Computed values

Calculations on AlIn2As3 (I-4m2) with r²SCAN+rVV10 yield an enthalpy of formation of -0.4 eV/atom.

With r²SCAN+U, we obtain for Ni16Si7PoO32 (P-43m) an enthalpy of formation of -1.9 eV/atom.

Calculations on KLiCa2Mn2V4P6O24 (P1) with r²SCAN+U yield an enthalpy of formation of -2.6 eV/atom.

Calculations on Al2Mo3B12 (Cmmm) with r²SCAN yield an enthalpy of formation of -0.2 eV/atom.

With r²SCAN+D4, we obtain for Sc2Te3 (R-3m) an enthalpy of formation of -1.4 eV/atom.

Calculations on Ga7Te10 (R32) with r²SCAN+rVV10 yield an enthalpy of formation of -0.4 eV/atom. Experimentally, it has a formation enthalpy of -958 kJ/mol (relying on a tabulated enthalpy of Ga₂Te₃, at 298 K, by the electromotive force method).

Calculations on CoTe (P4/nmm) with r²SCAN+rVV10 yield an enthalpy of formation of 0.0 eV/atom. Experimentally, CoTe (NiAs type, P63/mmc) has a formation enthalpy of -37.6 kJ/mol (298 K).

With r²SCAN, we obtain for AlTcN2 (P-4m2) an enthalpy of formation of -0.5 eV/atom.

Calculations on Hg2Nb2Hf2ScB8 (P-3m1) (ISPIN = 1) with r²SCAN yield an enthalpy of formation of -0.8 eV/atom.

With r²SCAN+rVV10, we obtain for BiK3S4 (I-43m) an enthalpy of formation of -0.9 eV/atom.

Calculations on Al2In2Zn3CdAs4S4 (P1) with r²SCAN yield an enthalpy of formation of -0.7 eV/atom.

With r²SCAN+rVV10, we obtain for Ge2Nb5S10 (Cmcm) an enthalpy of formation of -1.1 eV/atom.

With r²SCAN+rVV10, we obtain for K5AuSe2 (I4/mcm) an enthalpy of formation of -1.0 eV/atom.

Calculations on Cr5Ga2S8 (C2/m) with r²SCAN yield an enthalpy of formation of -0.9 eV/atom.

With r²SCAN, we obtain for Cs2Mn2ZnAlAs4 (C222) an enthalpy of formation of -0.6 eV/atom.

With r²SCAN, we obtain for Sn10Pd7Zr6 (C222) an enthalpy of formation of -0.7 eV/atom.